{"compound": "WSTe", "space_group": "P6₃mc", "method": "rev-vdW-DF2", "bulk elastic modulus [GPa]": 53}
{"compound": "YFeIrSi₂", "space_group": "I4̄m2", "system": "+2% biaxial strain parallel to (001)", "method": "HISS+SOC", "electronic DOS in a window of about ±0.2 eV centered on the Fermi energy [states/eV per atom]": 0.258, "ΔE vs. the undeformed cell [meV/atom]": 13.79, "average in-plane stress (σ_xx + σ_yy)/2 (tensile > 0) [GPa]": 6.999}
{"compound": "Li₃YAs₂", "space_group": "P3̄m1", "system": "in the Li₃AcAs₂ lattice", "method": "MGGAC", "hole effective mass m_h* harmonically averaged over directions [m₀]": 0.393}
{"compound": "C₆H₅N₃OS", "space_group": "P2₁", "system": "pressure: 6 GPa", "method": "r2SCAN+D3(BJ)", "cell parameter a [Å]": 7.519, "b-axis lattice constant [Å]": 3.301, "lattice constant c [Å]": 10.75, "ρ_calc [g/cm^3]": 2.091, "mean distance to the closest neighbouring atom [Å]": 1.215, "shortest S–neighbor distance in the first coordination shell [Å]": 1.626}
{"compound": "Sr₂ScRuO₆", "space_group": "C2/m", "method": "MGGAC", "calculated band gap [eV]": 0.90}
{"compound": "LaMn₂Si₂N", "space_group": "Cmmm", "system": "[100] axis strained uniaxially by +0.5%", "method": "TM", "calculated band gap [eV]": 0.00}
{"compound": "BeMg3S4", "space_group": "I-42m", "method": "HSE03", "electron band mass [m₀]": 0.43}
{"compound": "TlCdCrF6", "space_group": "P312", "method": "vdW-DF2", "electron band mass [m₀]": 1.68}
{"compound": "ordered Mg₀.₅Cd₀.₅Se₀.₇₅Te₀.₂₅", "space_group": "C2", "method": "PBEsol", "remark": "without LO-TO splitting", "ω_max(Γ) [cm⁻¹]": 284}
{"compound": "K₂CdSnI₆", "space_group": "R3", "method": "AM05", "hole effective mass m_h* harmonically averaged over directions [m₀]": 0.818, "Voigt–Reuss–Hill shear modulus [GPa]": 4.22, "Young's modulus (Voigt–Reuss–Hill average) [GPa]": 11.69, "elastic stiffness c11 [GPa]": 26.59, "elastic stiffness c12 [GPa]": 16.61}
{"compound": "ordered Hf₁.₅Zr₀.₅OTe", "space_group": "P3m1", "method": "PBEsol", "mean atomic volume [Å^3/atom]": 17.1}
{"compound": "Ge₄Sb₂S₇", "space_group": "R3̄m", "system": "[11̄00] axis strained uniaxially by -2%", "method": "r2SCAN+rVV10", "ΔE vs. the undeformed cell [meV/atom]": 2.710, "uniaxial tensile stress (negative in compression) [GPa]": -1.972}
{"compound": "GdGa₂", "space_group": "P6/mmm", "system": "[11̄00] axis strained uniaxially by +1%", "method": "PBEsol", "total magnetic moment per atom [μ_B/atom]": 2.38}
{"compound": "C₂₇H₂₀OSe₂", "space_group": "P1̄", "method": "LDA", "electron band mass [m₀]": 3.92}
{"compound": "C₃Si", "space_group": "Pmma", "system": "+3% biaxial strain parallel to (001)", "method": "PBEsol", "calculated smallest direct gap [eV]": 0.453}
{"compound": "ZnCoCr3AlSe8", "space_group": "R3m", "method": "vdW-DF2", "remark": "not the ground state", "electronic DOS in a window of about ±0.4 eV centered on the Fermi energy [states/eV per atom]": 0.330, "spin polarization near E_F [%]": -7.10, "highest spin magnetic moment among all atomic sites [Bohr magnetons]": 2.931}
{"compound": "KVCl₆", "space_group": "F4̄3m", "system": "[111] axis strained uniaxially by -2%", "method": "r2SCAN", "remark": "doubtful", "hole effective mass m_h* harmonically averaged over directions [m₀]": 1.581}
{"compound": "Zr2PdAuGa2", "space_group": "P3m1", "system": "P3m1 order with 25% unlike pairs", "method": "PBEsol", "electronic DOS in a window of about ±0.4 eV centered on the Fermi energy [states/eV per atom]": 0.544, "E_rel (reference: P3̄m1 ordering, 25% unlike pairs) [meV/atom]": -1.155}
{"compound": "Ti₂Nb₂Cu₃", "space_group": "P3m1", "method": "PET-MAD-S 1.6 (machine-learned potential)", "lowest zone-center optical phonon frequency (negative if imaginary) [cm⁻¹]": 143.8}
{"compound": "cubic CoGe", "system": "-1.2% biaxial strain parallel to (001)", "observed": "unstrained CoGe (P213): band gap = 0 eV (metallic, no gap)", "method": "sX-LDA", "calculated band gap [eV]": 0.00}
{"compound": "Ge₂SiN₄", "space_group": "I4̄2d", "method": "evGW0@PBEsol", "calculated band gap [eV]": 4.53}
{"compound": "Ga5H9", "space_group": "I4mm", "method": "rev-vdW-DF2", "strong-absorption onset (α = 10 μm⁻¹) [eV]": 2.750, "reflectance (589 nm) [%]": 18.24, "refractive index at 589 nm": 2.491, "Im(ñ) at 589 nm": 0.001, "refractive index at 193 nm": 1.810, "Im(ñ) at 193 nm": 1.509}
{"compound": "IrNi₅", "space_group": "C2/m", "system": "[001] axis strained uniaxially by +1.6%", "method": "PET-OMat-S (machine-learned potential)", "mean atomic volume [Å^3/atom]": 11.6}
{"compound": "Ba₃BiAs₄", "space_group": "Immm", "method": "r2SCAN+SOC", "remark": "doubtful: it includes the strain energy of another functional's geometry", "E_form [eV per atom]": -1.01}
{"compound": "Co₃Cu₃Sn₂", "space_group": "Pmmm", "system": "[010] axis strained uniaxially by +1%", "method": "PBEsol", "electronic DOS in a window of about ±0.2 eV centered on the Fermi energy [states/eV per atom]": 0.992, "spin polarization near E_F [%]": -44.67, "highest spin magnetic moment among all atomic sites [Bohr magnetons]": 0.865, "ΔE vs. the undeformed cell [meV/atom]": 0.483, "uniaxial tensile stress (negative in compression) [GPa]": 1.015}
{"compound": "Rb₂UO₄", "space_group": "I4/mmm", "method": "r2SCAN", "remark": "without LO-TO splitting", "ω_max(Γ) [cm⁻¹]": 675}
{"compound": "MoIr", "space_group": "Pm3̄m", "method": "r2SCAN", "reflectance (589 nm) [%]": 64.59, "refractive index at 589 nm": 2.443, "refractive index at 193 nm": 1.036}
{"compound": "ordered In₀.₈₇₅Al₀.₁₂₅Sb", "space_group": "Amm2", "system": "[010] axis strained uniaxially by -3%", "method": "HSE06", "maximum first-shell In–neighbour separation r_max [Å]": 2.858, "mean lateral strain ε_lat [%]": 0.771}
{"compound": "Pb₃ZrTiRuO₉", "space_group": "Amm2", "system": "+1.2% biaxial strain parallel to (100)", "method": "PBEsol", "total magnetic moment per atom [μ_B/atom]": 0.12}
{"compound": "Ti₃Co₃Al₂", "space_group": "R32", "method": "r2SCAN", "mean atomic volume [Å^3/atom]": 13.4}
{"compound": "MnRhNiGa", "space_group": "Pmmm", "method": "PBEsol", "electronic DOS in a window of about ±0.2 eV centered on the Fermi energy [states/eV per atom]": 0.405, "mean Fermi speed [10⁵ m/s]": 4.320, "spin polarization near E_F [%]": 2.90, "highest spin magnetic moment among all atomic sites [Bohr magnetons]": 3.507, "E_MCA (positive: easy axis, negative: easy plane) [meV/atom]": -0.117, "magneto-crystalline anisotropy energy (MAE) per volume (positive values favour an easy axis) [MJ/m³]": -1.471}
{"compound": "NiAs-type MgTe", "system": "under biaxial strain of +4.5% in the (0001) plane, other dimensions fixed", "method": "LDA", "electron band mass [m₀]": 0.26}